Calculated properties

We ran B3LYP+SOC on TlInCdGeSe4 (space group I222) and found that its theoretical band gap is 1.18 eV.

We ran HSEsol on AgCuTeO4 (space group I-4) and found that its theoretical band gap is 0.00 eV.

As measured, N2 (Pa-3) has an optical gap of 8.5 eV (film, 6 K, VUV absorption). We ran HSE06+D3 on N (space group C2/c) (at 4 GPa) and found that its theoretical band gap is 8.87 eV.

When C14H14Cl2ZnN2O (space group P-1) (on the lattice of C14H14Cl2HgN2O) is calculated with PBEsol+D3(BJ), the theoretical band gap is 2.09 eV.

We ran optPBE-vdW on InGa4Al2As7 (space group R3m) and found that its theoretical band gap is 0.27 eV.

We ran PBEsol+DMFT on TcF6 (space group R-3) (at 2 GPa) and found that its theoretical band gap is 0.00 eV.

As measured, unstrained Y2O3 (cubic, Ia-3) has a band gap of 5.6 eV. We ran r²SCAN on monoclinic Y2O3 (space group C2/m) (+4.5% biaxial strain in the (010) plane, other dimensions held) and found that its theoretical band gap is 4.41 eV.

When lithium niobate-type ZnGeO3 (biaxial ε∥ = -2.4%, (11-20) plane) is calculated with DD-RSH-CAM, the theoretical band gap is 5.35 eV.

We ran HISS on Sc8Pt4Cu2ZnCd (space group P2/m) and found that its theoretical band gap is 0.00 eV.

When SrCaLa2Ag2S6 (space group Pm) is calculated with HSE, the theoretical band gap is 2.20 eV.

We ran GGA-PBEsol on Fe3Co2PdNi6 (space group Pmm2) and found that its theoretical band gap is 0.00 eV.

We ran HSE on Ag2AlGaSSe3 (space group P1) and found that its theoretical band gap is 2.09 eV.